{"compound": "Ge", "space_group": "Fm-3m", "system": "treated as non-magnetic", "method": "r²SCAN", "volume per atom [Å³/atom]": 19.0, "expt.": "Ge (Fd-3m): volume = 22.63 Å³/atom (diffraction)"}
{"compound": "Ca2Pt7HgP3", "space_group": "I-4m2", "method": "the Boltzmann equation for a metal (r2SCAN, scaled by Ziman's formula, with PBEsol's spin-orbit correction)", "ρph(77 K) from Ziman's formula (r2SCAN, with any SOC correction) [μΩ cm]": 16.50}
{"compound": "Tm3Sb", "space_group": "P42/n", "system": "wavelength: 633, thickness: 10", "method": "PBEsol, from the optical spectrum", "intraband plasma energy ħω_p [eV]": 1.54}
{"compound": "Hf3O(01-12) slab", "space_group": "R-3c", "method": "GGA-PBEsol", "surface energy [J/m^2]": 2.26}
{"compound": "CdInSbSe", "space_group": "R3m", "method": "HSE06+D3", "magnetic moment [μB per atom]": 0.00}
{"compound": "Ti3SnO", "space_group": "Cmcm", "method": "Eliashberg theory (on r2SCAN's linear response, with PBEsol's spin-orbit correction)", "γ (r2SCAN, with SOC correction if any) [mJ/(mol K²)]": 15.05, "Tc (anisotropic Eliashberg, r2SCAN, any SOC correction included) [K]": 8.7, "electron-phonon coupling strength": 0.83, "superconducting transition temperature from isotropic Eliashberg theory [K]": 7.6, "r2SCAN pairing gap variation over the Fermi surface, with spin-orbit correction if any [%]": 89, "clean-limit London penetration depth (r2SCAN, with any spin-orbit correction) [nm]": 83}
{"compound": "SrSn3S4", "space_group": "R-3m", "method": "DD-r2SCANH with spin-orbit coupling", "theoretical energy gap [eV]": 0.55}
{"compound": "Rb2SnO3", "space_group": "Cmcm", "method": "HSEsol", "theoretical minimum direct band gap [eV]": 4.02, "theoretical band gap with SOC [eV]": 4.02, "density [g/cc]": 5.03, "E_hull (compound itself excluded from the hull) [meV per atom]": -35}